{"formula": "Tl2TiBr6", "sg": "I4/m", "xc": "r2SCAN+rVV10", "magnetic moment [μB per atom]": 0.00}
{"formula": "NaGdCl4", "sg": "P-1, No. 2", "xc": "r2SCAN+rVV10", "remark": "the magnetic order is undecided", "magnetic moment [μB per atom]": 0.00}
{"formula": "PdBi", "sg": "I41/amd, No. 141", "xc": "DFT-r2SCAN", "magnetic moment [μB per atom]": 0.00}
{"formula": "Cs2Sn4Se9", "sg": "P1, No. 1", "xc": "r2SCAN+rVV10", "magnetic moment [μB per atom]": 0.00}
{"formula": "TbFe2Si2", "sg": "I4/mmm, No. 139", "xc": "DFT-PBE", "remark": "4f moments left out", "magnetic moment [μB per atom]": 0.00}
{"formula": "LaCuO", "sg": "I4/mmm, No. 139", "xc": "DFT-PBE", "magnetic moment [μB per atom]": 0.07}
{"formula": "Sr2(CN2)Br2", "sg": "C2/m", "xc": "DFT-r2SCAN", "magnetic moment [μB per atom]": 0.00}
{"formula": "Sr5PtCdTl", "sg": "Ima2, No. 46", "xc": "DFT-r2SCAN", "magnetic moment [μB per atom]": 0.00}
{"formula": "BaMgTi2O6", "sg": "P-31m, No. 162", "xc": "DFT-r2SCAN", "magnetic moment [μB per atom]": 0.00}
{"formula": "Cs2CoO3", "sg": "C2", "xc": "r2SCAN+U", "remark": "the magnetic order is undecided", "magnetic moment [μB per atom]": 0.50}
{"formula": "TaTe3", "sg": "P63/mcm, No. 193", "xc": "r2SCAN+rVV10", "magnetic moment [μB per atom]": 0.00}
{"formula": "NiPt", "sg": "Pnma, No. 62", "observed": "Ni0.5Pt0.5 (alloy, Fm-3m): saturation moment per atom = 0.22 μB (average moment per atom)", "xc": "DFT-PBE", "magnetic moment [μB per atom]": 0.57}